DFT results

We ran r²SCAN+D4 on BiSb3S6 (space group #26) and found that its volume is 25 Å³/atom.
When the Rh-Pb-Bi compound Rh2PbBi3 (space group #6) is calculated with r²SCAN, the volume is 25 Å³/atom.
When NaSbF6 (space group #148) is calculated with r²SCAN, the volume is 15 Å³/atom. In the lab, NaSbF6 (Fm-3m) shows a volume of 17.13 Å³/atom (diffraction).
When the silver telluride AgTe3 (space group #14) is calculated with r²SCAN, the volume is 35 Å³/atom. Measurements on AgTe3 (R3m) find a volume of 28.44 Å³/atom (diffraction).
When alpha-FeSi2 is calculated with r²SCAN+rVV10, the volume is 12 Å³/atom. Measurements on it find a volume of 12.88 Å³/atom (diffraction).
We ran r²SCAN on Mg3B2N4 (space group #164) and found that its volume is 12 Å³/atom.
When FeF5 (space group Cmcm) is calculated with r²SCAN+U, the volume is 15 Å³/atom.
When the bismuth titanium oxide BiTi8O7 (space group #65) is calculated with r²SCAN, the volume is 12 Å³/atom.
When Mg2SnSe4 (space group I-4) is calculated with r²SCAN+rVV10, the volume is 28 Å³/atom.
When the radium hafnium oxide RaHfO3 (space group #221) is calculated with GGA-PBEsol, the volume is 15 Å³/atom.
We ran GGA-PBE on ThCr2Si2-type BaPd2As2 (space group I4/mmm) and found that its volume is 22 Å³/atom.
We ran r²SCAN on Na4SnS4 (space group P-421c) and found that its volume is 24 Å³/atom.
We ran r²SCAN+D4 on GaIBr2 (space group #12) and found that its volume is 38 Å³/atom.
We ran GGA-PBE on LiMgGaF6 (space group P-31c) and found that its volume is 11 Å³/atom.
We ran r²SCAN0 on ScInF6 (space group I4/m) and found that its volume is 16 Å³/atom.
We ran r²SCAN+rVV10 on delafossite AgTaN2 (space group R-3m) and found that its volume is 13 Å³/atom.
We ran r²SCAN on the sodium zinc sulfide Na2ZnS2 (space group #72) and found that its volume is 21 Å³/atom.
When the Th-Pd compound ThPd (space group #62) is calculated with GGA-PBE, the volume is 25 Å³/atom. In the lab, ThPd (Pnma) shows a volume of 24.25 Å³/atom (diffraction).
When CrNiP (space group Pnma) is calculated with GGA-PBE, the volume is 12 Å³/atom.
We ran PBE0 on the rubidium lithium aluminum selenide RbLiAl2Se4 (space group #9) and found that its volume is 28 Å³/atom.
We ran r²SCAN on NaAl2H7 (space group Imma) and found that its volume is 10 Å³/atom.
We ran r²SCAN on RbH2PO4 (space group #4) and found that its volume is 13 Å³/atom. In experiments on RbH2PO4 (Fdd2), the volume is 13.04 Å³/atom (diffraction).
We ran r²SCAN+rVV10 on the Na-Ag-Bi compound Na5AgBi2 (space group #59) and found that its volume is 28 Å³/atom.
When the Sc-Re-Sn compound ScReSn4 (space group #140) is calculated with r²SCAN, the volume is 22 Å³/atom.